## MoSO4 (Cmmm, no. 65)
PBEsol results
computed band gap: 0.00 eV

## bismuth tungsten oxide (Bi2WO6) (Aea2, no. 41), ε_[001] = +1.6%, uniaxial
HSE06@PBE results
computed band gap: 3.52 eV

## lead tin titanium oxide (Pb2SnTiO6) (P4mm, no. 99), 6 GPa
LAK results
computed band gap: 2.34 eV

## RhPtO4 (Cmmm), -0.75% uniaxial strain along [010]
LDA results
computed band gap: 0.00 eV

## CaF2 (Pnnm)
PBE results
computed band gap: 6.68 eV
observed: CaF2 (Fm-3m): band gap = 12.0 eV (approximate value)

## hafnium zirconium oxide (HfZrO4) (P-4m2, no. 115), (100) biaxial strain, ε = -1.5%
LAK results
computed band gap: 4.90 eV

## NbAs2 (Pa-3)
HSE06 results
computed band gap: 0.00 eV
observed: NbAs2 (C2/m): band gap = 0 eV (a metal, no gap)

## cadmium mercury zinc sulfide (Cd2HgZnS4) (P3m1, no. 156), (0001) biaxial strain, ε = -0.8%
r2SCAN results
computed band gap: 1.05 eV

## rock-salt PbTe
HSE06 results
computed band gap: 1.23 eV
observed: band gap = 0.19 eV (rock salt, 4 K, earlier experiment)

## hafnium titanium nitride (Hf5TiN6) (P4/mmm, no. 123), ε_[100] = +1%, uniaxial
AM05 results
computed band gap: 0.00 eV

## tantalum niobium oxide (TaNbO5) (P21/m, no. 11), ε_[010] = -1.2%, uniaxial
PBE0@PBE results
computed band gap: 4.55 eV

## bismuth indium gallium oxide (BiIn2GaO6) (R3, no. 146)
PBEsol results
computed band gap: 1.54 eV

## bismuth aluminum oxide (BiAlO3) (R3c, no. 161), 5 GPa
WC results
computed band gap: 2.74 eV

## GaAl2B2As5 (Imm2, no. 44), -3% strain along [100], no Poisson relaxation
mBJ results
computed band gap: 0.87 eV

## HgIn2As2Br2 (C2, no. 5), +1.12% shear, axes [001] and [010]
PW91 results
computed band gap: 0.98 eV

## yttrium scandium indium nitride (Y2ScInN4) (R3m, no. 160)
LAK results
computed band gap: 1.44 eV

## ZrO2 (P42/nmc), -1.5% biaxial strain in the (001) plane
AM05 results
computed band gap: 4.09 eV
observed: unstrained ZrO2 (tetragonal, P42/nmc): band gap = 5.8 eV

## WVS2Se2 (P3m1), on the lattice of WMoS2Se2
rev-vdW-DF2 results
computed band gap: 0.00 eV

## PbSb2O6-type CaSb2O6, ε_[1-100] = +1.5%, uniaxial
GLLB-SC results
computed band gap: 5.46 eV
observed: unstrained CaSb2O6 (P-31m): band gap = 5.0 eV (powder, optical)

## AuAlPI (R3m, no. 160), lattice fixed to that of AuAlPBr
r2SCAN results
computed band gap: 0.00 eV

## Y2Se2Te (I-4m2, no. 119)
PBE results
computed band gap: 0.49 eV

## BAl2AsSb2 (Cm, no. 8)
HSE06@PBE results
computed band gap: 0.89 eV

## GeSi2N4 (R3m, no. 160), ε_[1-100] = -1.2%, uniaxial
PBE results
computed band gap: 2.52 eV

## lead zirconium titanium oxide (Pb2ZrTiO6) (I4/m, no. 87), (110) biaxial strain, ε = +2%
LDA results
computed band gap: 2.00 eV